First-principles data

Y₅CSe₄ in #87 by hybrid DFT (HSE06) => V/N 22.4 Å^3/atom
C₁₀H₄Cl₅NO₂S in #2 by HSE06+D3(BJ) => V/N 15.3 Å^3/atom; vs measured: volume 15.86 Å³/atom (294 K, diffraction)
Cu₃AuCa₄ in #25 by DFT (PBEsol) => V/N 23.3 Å^3/atom
Ga2Sb2Se3Te3 in P2/m by rVV10 => V/N 28.6 Å^3/atom
ZrMnY₂S₆ in #146, +0.8% isotropic strain within the (10-10) plane by DFT (PBEsol) => V/N 22.1 Å^3/atom
LaNi2Ge2 in I4/mmm by hybrid DFT (HSE06) => V/N 17.2 Å^3/atom
CaAs in #189 by DFT (r2SCAN) => V/N 26.5 Å^3/atom; vs measured: volume 26.39 Å³/atom (diffraction)
Cu₃Se₂ in #155, at 16 GPa by DFT (PBEsol) => V/N 14.2 Å^3/atom; vs measured: Cu3Se2 (P-421m) at ambient pressure: volume 17.56 Å³/atom (diffraction)
Ba₄SrCaN₂Bi₂ in #65 by DFT (r2SCAN) => V/N 31.6 Å^3/atom
Sn₅Co₂Lu₄ in #12 by DFT (r2SCAN) => V/N 22.1 Å^3/atom
K2NiF4-type CrSr₂O₄ by DFT (PBEsol) => V/N 12.7 Å^3/atom; vs measured: CrSr2O4 (Pna21): volume 14.80 Å³/atom (diffraction)
GaAl₃Ru₄V₄Nb₄ in #215 by DFT (PBEsol) => V/N 14.7 Å^3/atom
BiOF (bismuth oxide fluoride) in #156 by HSE06+D3 (remark: doubtful: it relaxed to a cell whose proportions differ from the given one's by over 8%) => V/N 17.6 Å^3/atom; vs measured: BiOF (P4/nmm): volume 14.57 Å³/atom (diffraction)
Fe7Sn in I4/mmm by DFT (PBEsol) => V/N 12.0 Å^3/atom
NbPd3Ge2 in P63/mmc by AM05 => V/N 15.1 Å^3/atom
MgBa₂S₂Br₂ in #139, +1.2% isotropic strain within the (001) plane by DFT (r2SCAN) => V/N 29.8 Å^3/atom